First-principles data

| formula | symmetry | case | functional | remark | result | experiment |
|---|---|---|---|---|---|---|
| Al5P4As | Imm2, No. 44 | at 2 GPa | optB88-vdW | - | calculated band gap 1.5 eV | - |
| V2Rh3 | Immm | at 16 GPa | MS-B86bl | - | calculated band gap 0.0 eV | - |
| BaSrWAlO6 | F-43m, No. 216 | - | HSE06 | - | calculated band gap 0.0 eV | - |
| Pb2NiF6 | P-3 | - | BEEF-vdW | - | heat of formation -2.3 eV per atom | - |
| ZrTi2Ni3Si3 | P3m1, No. 156 | +3% (0001) biaxial strain, out-of-plane dimension fixed | WC | - | calculated band gap 0.6 eV | - |
| HfTaPt10 | C2/m | -2% biaxial strain in the (001) plane | r2SCAN | - | cell volume per atom 15 Å³ per atom | - |
| VCu3Zn2 | P4/mmm, No. 123 | - | r2SCAN | - | unit-cell parameter a 2.608 angstrom; c-axis length 10.94 angstrom; ρ 8.314 g/cc; nearest-neighbor distance averaged over all atoms 2.580 angstrom; average distance between V and its 12 nearest neighbours 2.619 angstrom | - |
| zinc-blende beryllium selenide | F-43m, No. 216 | (111) biaxial strain, ε = -2.4% | r2SCAN | - | E_strain 12.91 meV atom⁻¹; mean in-plane stress σ_∥ (positive = tensile) -5.137 GPa | - |
| BaY2ZnSe5 | I4/mcm, No. 140 | - | PET-MAD-S 1.6 (machine-learned potential) | - | cell volume per atom 25 Å³ per atom | - |
| Hf4RhZn | P4/mmm, No. 123 | (001) biaxial strain, ε = +3% | r2SCAN | without LO-TO splitting | top zone-centre optical mode 173 cm^-1 | - |
| vanadium (V) | Pm-3n, No. 223 | - | PBEsol+DMFT | - | calculated band gap 0.0 eV | V (Im-3m): band gap = 0 eV (a metal, no gap) |
| Pb3Se2Te | P21/m | - | r2SCAN | - | heat of formation -0.6 eV per atom | - |
| ScLu2AlO6 | C2/m | - | HSE06 | - | avg. NN distance at the Lu site (5 neighbors) 2.244 angstrom | - |
| NaAgO2 | C2/m, No. 12 | - | PBEsol | - | heat of formation -0.8 eV per atom | - |
| Li2PdAl | F-43m, No. 216 | - | r2SCAN | - | ρ 4.383 g/cc; nearest-neighbor distance averaged over all atoms 2.627 angstrom; unit-cell parameter a 6.066 angstrom; avg. NN distance at the Pd site (8 neighbors) 2.627 angstrom | a = 6.033 Å (diffraction) |
| TbOF | P4/nmm | - | PBEsol+SOC | - | magnetic moment 2.0 Bohr magnetons per atom | - |
| ScYN2 | P4/nmm, No. 129 | - | PBEsol | - | cell volume per atom 13 Å³ per atom | - |
| strontia (SrO) | P42/mnm, No. 136 | cell parameters taken from BaO | GW (G0W0 from HSE06) | - | calculated minimum direct band gap 3.895 eV | unstrained SrO (NaCl type, Fm-3m): smallest direct gap = 5.79 eV (single crystal, 2 K, direct gap at X point) |
| BaFeRhP2 | I-4m2, No. 119 | uniaxial [001] strain of +1% | HSE06 | - | minimum optical phonon frequency ω_min at the Γ point (imaginary modes negative) 84.56 cm^-1 | - |
| CrCu8 | I4/mmm, No. 139 | - | r2SCAN | - | magnetic moment 0.5 Bohr magnetons per atom | - |
| η-AuSn4 | Ccce, No. 68 | uniaxial [100] strain of +3% | LDA | - | average DOS within approximately ±0.2 eV of the Fermi level 0.482 states/eV per atom | - |
| Au8Sn | I4/mmm | - | PET-OMat-S (machine-learned potential) | - | minimum optical phonon frequency ω_min at the Γ point (imaginary modes negative) 34.75 cm^-1 | - |
| In5Ga2N7 | R3m, No. 160 | - | PET-OMAD-S (machine-learned potential) | - | cell volume per atom 14 Å³ per atom | - |
| CeTeCl | P4/nmm, No. 129 | - | rMS-RPBEl | - | cell volume per atom 28 Å³ per atom | - |
| AuInSn | P2/m, No. 10 | - | r2SCAN+SOC | - | cell volume per atom 23 Å³ per atom | - |
| chalcopyrite ZnSnP2 | I-42d | +2.4% biaxial strain in the (100) plane | GLLB-SC | - | calculated minimum direct band gap 1.231 eV | unstrained ZnSnP2 (I-42d): band gap = 1.66 eV |
| divanadium pentasulfide (V2S5) | P21/m, No. 11 | (001) biaxial strain, ε = +0.5% | r2SCAN+D3(BJ) | without LO-TO splitting | top zone-centre optical mode 560 cm^-1 | - |
| MoGe2C3 | P3m1, No. 156 | - | WC | - | heat of formation 0.5 eV per atom | - |
| LaTiNiAs2 | I-4m2 | - | r2SCAN-L | - | average DOS within approximately ±0.2 eV of the Fermi level 0.984 states/eV per atom | - |
| VBiTe | Pmn21 | - | r2SCAN | not the ground state; without LO-TO splitting | top zone-centre optical mode 234 cm^-1 | - |
| ZrTaC2 | P4mm, No. 99 | - | PBEsol | - | ab-plane electron-phonon resistivity at 300 K 25.71 micro-ohm cm; phonon-limited resistivity along the c axis at 300 K 17.85 micro-ohm cm; electron-phonon coupling parameter 0.634; conduction-electron mean free path at 300 K 5.402 nm | - |
| Li2CdSiSe2Te2 | C2, No. 5 | - | HSE06 | - | calculated band gap 2.4 eV | - |